First-principles data

## Ba3O9Sn2Zr (space group Cmmm)
MACE-MPA-0 (machine-learned potential) results
E_f: -2.68 eV/atom

## HgSb2Si (space group R3m)
DFT (LDA) results
DOS within ~0.2 eV of EF: 0.356 states/eV per atom
average Fermi velocity: 4.401 10⁵ m/s

## Hf3O8W (space group C222)
DFT-PBEsol results
cell volume per atom: 13.4 Å³/atom

## HfO6SnSr2 (space group Fm-3m)
DFT-PBE results
cell volume per atom: 14.0 Å³/atom

## C5Hf2Ta3 (space group R-3m)
DFT (LDA) results
DOS within ~0.2 eV of EF: 0.269 states/eV per atom

## AgW6 (space group Fmmm), (100) plane strained biaxially by +1.6%
DFT-PBEsol results
lattice parameter along the a axis: 3.114 Å
b-axis length: 4.507 Å
lattice constant c: 32.22 Å
crystallographic density Dx: 17.79 g/cm³
average nearest-neighbor distance ⟨dNN⟩: 2.724 Å
shortest center-to-vertex distance in the Ag coordination polyhedron: 2.739 Å

## ordered Si0.0625Ge0.9375 (space group P3m1)
PET-OMat-S (machine-learned potential) results
E_f: 0.01 eV/atom

## In2N3Sc (space group Cmc21)
DFT-PBE results
remark: doubtful
hole effective mass mh* harmonically averaged over directions: 4.059 m_0

## ordered In0.25Al0.75N (space group Cm), uniaxial strain ∥ [001]: -0.5%
HSE06@PBE results
calculated band gap: 3.51 eV

## Mn2Fe3PdNi4 (space group P4mm)
DFT (LDA) results
DOS within ~0.2 eV of EF: 0.897 states/eV per atom
spin polarization near EF: -44.79 %
largest local magnetic moment (spin contribution): 3.444 Bohr magnetons

## In8N7Sb (space group Cm)
SevenNet-l3i5 (machine-learned potential) results
E_f: 0.18 eV/atom

## CNRuV (space group P3m1)
SevenNet-l3i5 (machine-learned potential) results
remark: without LO-TO splitting
ω_max(Γ): 726 cm^-1

## CuMo9NiPt (space group P4mm), (001) plane strained biaxially by +2.4%
DFT-PBEsol results
cell volume per atom: 14.6 Å³/atom

## InGaAl2N4 (space group P-42m)
DFT (LDA) results
calculated band gap: 1.98 eV

## Al4F3N3 (space group C2), (001) plane strained biaxially by +1%
HSE06@PBE results
calculated direct band gap: 4.417 eV

## cubic Mg2Sn
vdW-DF-cx results
remark: without LO-TO splitting
ω_max(Γ): 231 cm^-1
expt.: highest zone-centre phonon 221 cm⁻¹ (antifluorite, ceramic, 300 K, Raman spectroscopy)

## Sb2Se2Te (space group R3m), (0001) plane strained biaxially by +2%
HSE06@PBE results
remark: doubtful: the gap is so narrow that the bands may be crossed or inverted
calculated band gap: 0.10 eV

## Nb2O5 (space group Pbam), uniaxial strain ∥ [010]: +1%
revTPSS results
calculated band gap: 2.72 eV
expt.: unstrained Nb2O5 (amorphous): band gap 3.4 eV

## L12 Ag3Au (space group Pm-3m)
EAM (force field) results
cell volume per atom: 16.8 Å³/atom

## ordered Cd0.5Zn0.5WO4 (space group P2)
PET-MAD-S 1.6 (machine-learned potential) results
GH: 34.98 GPa
E_Hill: 96.50 GPa
ν (Hill average): 0.380
longitudinal wave velocity of the polycrystalline aggregate: 4.765 km s⁻¹
polycrystalline transverse sound velocity: 2.100 km s⁻¹
Debye temperature (elastic): 310.4 K

## zinc blende SZn (space group F-43m)
HSE06@PBE results
calculated band gap: 3.15 eV
expt.: band gap 3.6 eV (sphalerite, at Γ)

## L11 PdPt, under +1.5% shear between [11-20] and [0001]
DFT (LDA) results
DOS within ~0.2 eV of EF: 1.784 states/eV per atom
average Fermi velocity: 3.598 10⁵ m/s
E(ε) − E(0): 0.565 meV/atom
τ: 0.848 GPa

## CuTlSe2 (space group I-42d), -2.25% biaxial strain in the (110) plane
PET-OMAD-S (machine-learned potential) results
E(ε) − E(0): 7.096 meV/atom
average in-plane stress (σxx + σyy)/2 (tensile > 0): -2.004 GPa

## BiPRuZn (space group R3m)
SevenNet-0 (machine-learned potential) results
wavenumber of the lowest-lying optical phonon at the Brillouin zone centre (negative if imaginary): 36.77 cm^-1

## C2SiZr (space group P3m1), P3m1 chemical order, 12% hetero-pairs
DFT-PBE results
calculated band gap: 0.54 eV

## Cl3Cs2GeI3 (space group R3m), fixed Cs2SnCl3I3 cell
DFT-PBEsol results
calculated direct band gap: 0.399 eV

## O6RuSr2Ti (space group P4/mmm), (001) plane strained biaxially by +1.6%
DFT-PBE results
DOS within ~0.2 eV of EF: 0.375 states/eV per atom
spin polarization near EF: 17.45 %
E(ε) − E(0): 6.412 meV/atom
average in-plane stress (σxx + σyy)/2 (tensile > 0): 5.286 GPa

## FeHf2LiO6 (space group Amm2)
DFT-r2SCAN results
remark: not the ground state
cell volume per atom: 13.6 Å³/atom

## Hf2O8SiW (space group Pm), pressurized to 4.5 GPa
DFT-r2SCAN results
maximum distance from W to its first-shell neighbors: 2.073 Å
(V − V0)/V0: -1.690 %

## LiNbO3-type O3SnZn (space group R3c), uniaxial strain ∥ [11-20]: -1%
DFT-PBEsol results
lattice parameter along the a axis: 5.288 Å
lattice constant c: 14.07 Å
crystallographic density Dx: 6.833 g/cm³
average nearest-neighbor distance ⟨dNN⟩: 2.005 Å
shortest center-to-vertex distance in the Sn coordination polyhedron: 2.043 Å
maximum distance from Sn to its first-shell neighbors: 2.118 Å
expt.: unstrained O3SnZn (R3c): a = 5.262, c = 14.003 Å (powder)

## MoSi6W2 (space group C222), (100) plane strained biaxially by +2.4%
DFT-PBE results
E(ε) − E(0): 22.73 meV/atom
average in-plane stress (σxx + σyy)/2 (tensile > 0): 10.53 GPa

## CGeTi2 MAX phase (space group P63/mmc), uniaxial strain ∥ [0001]: +3%
DFT-r2SCAN results
lattice parameter along the a axis: 3.064 Å
lattice constant c: 13.30 Å
crystallographic density Dx: 5.539 g/cm³
average nearest-neighbor distance ⟨dNN⟩: 2.290 Å
shortest center-to-vertex distance in the C coordination polyhedron: 2.126 Å
maximum distance from C to its first-shell neighbors: 2.126 Å
expt.: unstrained CGeTi2 (H-phase, P63/mmc): density 5.64 g/cm³ (X-ray density, X-ray diffraction); unstrained CGeTi2 (MAX phase, P63/mmc): a = 3.07, c = 12.93 Å